{"compound": "NbW4S8Se2", "space_group": "Cm, no. 8", "system": "neutral W-on-Se antisite defect (site 1 of 2), cell size N_atoms = 30", "method": "r²SCAN", "remark": "doubtful: the average over energy may be far from the value at the Fermi level itself, and can even change the other way", "density of states N(E) averaged over approximately EF ± 0.4 eV [states/eV per atom]": 0.226}
{"compound": "CoNiAs", "space_group": "Pnma, no. 62", "system": "neutral vacant As site, cell size N_atoms = 24", "method": "GGA-PBEsol", "density of states N(E) averaged over approximately EF ± 0.4 eV [states/eV per atom]": 0.889, "spin polarization near the Fermi level [%]": -28.43, "total spin moment per cell [μB]": 3.509, "maximum atom-resolved spin moment [μB]": 1.004}
{"compound": "Co3Al2Si", "space_group": "P4/mmm, no. 123", "system": "Ga substituting for Al, 1/8 substitution", "method": "r²SCAN", "substitution energy E_sub [eV]": 0.75}
{"compound": "Fe4Pt", "space_group": "I4/m, no. 87", "method": "HISS", "theoretical Eg [eV]": 0.00}
{"compound": "Sc4C3", "space_group": "I-43d, no. 220", "system": "As substituting for C, 1/12 substitution", "method": "MN12-SX", "theoretical largest energy gap near the Fermi level [eV]": 0.885, "theoretical ε(lowest unoccupied) − ε(highest occupied) [eV]": 0.000}
{"compound": "K2TiBr4I2", "space_group": "C2/m, no. 12", "method": "MS0", "remark": "doubtful", "CBM effective mass [m0]": 2.45}
{"compound": "Ba2Rh", "space_group": "P42/mnm", "system": "(110) surface, 10.1 Å film", "method": "HSE", "remark": "doubtful: it includes the strain energy of another functional's geometry", "surface energy [J/m2]": 0.30}
{"compound": "SrY2Ag2Al7", "space_group": "R-3m, no. 166", "method": "r²SCAN", "density of states N(E) averaged over approximately EF ± 0.4 eV [states/eV per atom]": 0.369}
{"compound": "YScSb", "space_group": "P4/nmm, no. 129", "method": "LDA", "density of states N(E) averaged over approximately EF ± 0.2 eV [states/eV per atom]": 0.903}
{"compound": "ZrS3", "space_group": "P21/m", "system": "sheet, 1 layer", "method": "MS-PBEl", "theoretical Eg [eV]": 1.45, "expt.": "bulk ZrS3 (P21/m): band gap = 2.0 eV (roughly, at an unstated temperature)"}
{"compound": "double perovskite Ca2ScSbO6", "system": "(010) facet, 5.6 Å thick film", "method": "LDA", "ionization potential (IP) [eV]": 5.63}
{"compound": "Ti3W3Al2C4", "space_group": "P3m1", "method": "HSE", "single-crystal elastic constant C33 [GPa]": 375.1, "single-crystal elastic constant C44 [GPa]": 153.5, "νH": 0.237}
{"compound": "TaMoReSe6", "space_group": "Cm, no. 8", "system": "two-dimensional (2D) nanosheet, layer count 3", "method": "HSE06+D3", "cleavage energy Ecl [J/m2]": 0.36}
{"compound": "A15 W3Si", "space_group": "Pm-3n", "system": "Zn substituting for Si, 1 in 8", "method": "LDA", "remark": "doubtful: it includes the strain energy of another functional's geometry", "substitution energy E_sub [eV]": 0.65}
{"compound": "LaRhSiN", "space_group": "P4/nmm, no. 129", "system": "neutral vacant La site, cell size N_atoms = 32", "method": "SOGGA", "density of states N(E) averaged over approximately EF ± 0.4 eV [states/eV per atom]": 0.340}
{"compound": "Ga6AlAs7", "space_group": "R3, no. 146", "system": "neutral vacant Ga site (site 2 of 2), cell size N_atoms = 42", "method": "r²SCAN", "theoretical ε(lowest unoccupied) − ε(highest occupied) [eV]": 0.000}
{"compound": "AuAg", "space_group": "Pmma", "method": "PBEsol+D3(BJ)", "density of states N(E) averaged over approximately EF ± 0.2 eV [states/eV per atom]": 0.281, "mean Fermi velocity ⟨vF⟩ [10⁵ m/s]": 11.73}
{"compound": "Cs2SnBrI3", "space_group": "Immm, no. 71", "method": "r²SCAN", "hole conductivity effective mass (directional harmonic mean) [m0]": 0.156}
{"compound": "Cu4Al3", "space_group": "R3m, no. 160", "system": "(11-20) facet, 4.1 Å thick film", "method": "PET-OMat-S (machine-learned potential)", "surface energy [J/m2]": 1.30}
{"compound": "MgYAl4", "space_group": "P-3m1, no. 164", "system": "Au substituting for Mg, 1/6 substitution", "method": "PET-OMAD-S (machine-learned potential)", "substitution energy E_sub [eV]": -0.19}
{"compound": "CsCl-type LuCd", "space_group": "Pm-3m", "system": "(110) surface, 7.7 Å film", "method": "GGA-PBEsol", "workfunction [eV]": 3.96}
{"compound": "CaCo2Sn2", "space_group": "I4/mmm, no. 139", "system": "(101) facet, 7.8 Å thick film", "method": "WC", "density of states N(E) averaged over approximately EF ± 0.2 eV [states/eV per atom]": 0.738}
{"compound": "CaFeO2Cl", "space_group": "C2/m, no. 12", "system": "neutral Ca-on-Fe antisite defect, cell size N_atoms = 30", "method": "r2SCAN+rVV10", "remark": "not the ground state", "total spin moment per cell [μB]": 24, "maximum atom-resolved spin moment [μB]": 3.923}
{"compound": "BeCdSe2", "space_group": "Pmn21", "system": "(100) surface, 5.8 Å film", "method": "HISS", "theoretical minimum direct band gap [eV]": 3.442}
{"compound": "Co3PdNi3", "space_group": "I4mm, no. 107", "system": "(100) facet, 5.0 Å thick film", "method": "r²SCAN", "workfunction [eV]": 4.64}
{"compound": "CoRhF6", "space_group": "R-3", "system": "(11-20) surface, 12.4 Å film", "method": "HISS", "remark": "doubtful: this k-mesh is coarse for a metal", "ionization potential (IP) [eV]": 10.05}
{"compound": "ScHfPd6", "space_group": "P4/mmm, no. 123", "system": "Cd substituting for Pd (next to 4 Hf and 8 Pd), 1/24 substitution", "method": "GGA-PBEsol", "remark": "doubtful", "substitution energy E_sub [eV]": 0.70}
{"compound": "PbSn3Se4", "space_group": "Cmmm, no. 65", "method": "SG4", "bulk elastic modulus [GPa]": 56}
{"compound": "Mo2VReTe8", "space_group": "Imm2, no. 44", "system": "neutral vacant Te site (site 2 of 4), cell size N_atoms = 24", "method": "r2SCAN+rVV10", "remark": "doubtful: the moment doesn't fit the electron count, so bands are partly filled on this k-mesh", "total spin moment per cell [μB]": 1.374, "maximum atom-resolved spin moment [μB]": 1.007}
{"compound": "GeSiO4", "space_group": "I-4, no. 82", "system": "Al substituting for Ge, 1/5 substitution", "method": "GGA-PBEsol", "total spin moment per cell [μB]": 1, "maximum atom-resolved spin moment [μB]": 0.136}
{"compound": "Cs2Li4AsSb", "space_group": "Pmm2, no. 25", "system": "Pt substituting for Li (next to 1 As, 3 Li and 2 Sb), 1/16 substitution", "method": "GGA-PBEsol", "remark": "doubtful", "total spin moment per cell [μB]": 0.500, "maximum atom-resolved spin moment [μB]": 0.120}
{"compound": "HfZrAsP", "space_group": "P-3m1, no. 164", "system": "Ta substituting for Hf, 1/8 substitution", "method": "PET-OMAD-S (machine-learned potential)", "substitution energy E_sub [eV]": 1.35}